DFT results

Crystal	Space group	Case	Functional	Calculated VBM–CBM gap [eV]	measured
Ag2BrCl	P4/mmm	-	B3LYP	2.34	-
rutile SnO2	P42/mnm	(100) surface, 4.8 Å film	HSE06@PBE	3.26	bulk SnO2 (P42/mnm): band gap = 3.59 eV